Calculated properties

[HSE06] KTlGeCl5Br (Imm2, No. 44), on the lattice of RbTlGeCl5Br: calculated Eg (direct) = 2.860 eV
[HSE06] BaZnGe3 (I4mm, No. 107) (remark: without LO-TO splitting): highest optical phonon frequency at Γ = 201 cm^-1
[r2SCAN] CdBe2S2Se (Imm2, No. 44), +0.8% uniaxial strain along [100] (remark: without LO-TO splitting): highest optical phonon frequency at Γ = 558 cm^-1
[r2SCAN] SrMgCu2Zn2 (P-3m1, No. 164), on the lattice of SrMgAu2Zn2 (remark: without LO-TO splitting): highest optical phonon frequency at Γ = 222 cm^-1
[r2SCAN] MgGa2PbN4 (I-42m, No. 121): effective mass of electrons = 0.12 m_0
[HSE06] ScTi (P-3m1, No. 164), 4 + 4 superlattice: DOS near EF (about ±0.4 eV) = 0.651 states/eV per atom, spin polarisation in the vicinity of the Fermi level = -12.82 %, maximum spin magnetic moment on a single atom = 0.607 μ_B
[PET-OMAD-S (machine-learned potential)] CdGa4P4Se (R3m, No. 160): wavenumber of the lowest-lying optical phonon at the Brillouin zone centre (negative if imaginary) = 36.62 cm^-1, lattice thermal conductivity (κxx + κyy + κzz)/3 at 300 K = 11.41 W/m·K, lattice thermal conductivity perpendicular to the c axis at 300 K = 14.70 W/m·K, c-axis lattice thermal conductivity at 300 K = 4.827 W/m·K, directionally averaged lattice thermal conductivity at 300 K without isotope scattering = 11.87 W/m·K
[WC] Al2CO (R-3m, No. 166): harmonic average of the effective mass of holes over crystal directions = 0.614 m_0
[r2SCAN] A15 Ti3Au: lattice parameter a = 5.085 Å, crystallographic density Dx = 8.603 g/cm³, average nearest-neighbor distance ⟨dNN⟩ = 2.617 Å [measured: a = 5.094 Å (A15)]
[WC] ZrTiV2Si2 (P4mm, No. 99) (remark: doubtful: it includes the strain energy of another functional's geometry): ΔEf = -0.7 eV atom⁻¹
[r2SCAN] Hf3CN (R3m, No. 160): lattice parameter a = 3.260 Å, cell length c = 23.41 Å, crystallographic density Dx = 12.98 g/cm³, average nearest-neighbor distance ⟨dNN⟩ = 2.263 Å
[PBEsol] B3AlN2As2 (Cm, No. 8): wavenumber of the lowest-lying optical phonon at the Brillouin zone centre (negative if imaginary) = -257.7 cm^-1
[LDA] AlAsO4 (I41/amd): one-third of the trace of the high-frequency dielectric tensor = 3.735, static refractive index n(0) averaged over directions = 1.933, optical anisotropy Δn (ne − no) = 0.188 [measured: AlAsO4 (trigonal, P3121): refractive index 1.596 (at 589.6 nm)]
[r2SCAN] rock-salt TaC, -0.8% biaxial strain in the (110) plane (remark: doubtful): λe-ph = 0.944, mean free path le of conduction electrons at 300 K = 3.839 nm [measured: unstrained TaC (rock salt, Fm-3m): electron–phonon coupling constant 0.65 (powder, by McMillan's formula, specific heat and Tc with McMillan formula)]
[DD-r²SCANH] CdHg2MgS4 (Cm): calculated Eg (direct) = 1.909 eV
[LDA] FeGaGe (F-43m, No. 216) (remark: without LO-TO splitting): highest optical phonon frequency at Γ = 230 cm^-1
[HSE06] LuZr3 (P4/mmm, No. 123): wavenumber of the lowest-lying optical phonon at the Brillouin zone centre (negative if imaginary) = 56.92 cm^-1
[optB88-vdW] Hf2PtTe6 (P-3m1): ΔEf = -0.7 eV atom⁻¹
[HSEsol] FeGa2 (Fm-3m, No. 225) (remark: not the ground state; doubtful): calculated bandgap = 0.0 eV
[r2SCAN] NiAu3 (P4/mmm, No. 123): mean atomic volume = 16 Å³ per atom
[GFN1-xTB (tight binding)] 2H-WSe2 (P63/mmc, No. 194) (remark: doubtful: it relaxed to a cell whose proportions differ from the given one's by over 8%): mean atomic volume = 19 Å³ per atom [measured: volume 20.15 Å³/atom (diffraction)]
[r2SCAN] MgCd3SeTe3 (Pmm2): mean atomic volume = 33 Å³ per atom
[PET-OMAD-S (machine-learned potential)] CrB-type VB (Cmcm, No. 63), -2.4% uniaxial strain along [010], other dimensions held: wavenumber of the lowest-lying optical phonon at the Brillouin zone centre (negative if imaginary) = 289.1 cm^-1
[r²SCAN-L] Cd3BeSeTe3 (Pmm2): harmonic average of the effective mass of holes over crystal directions = 0.261 m_0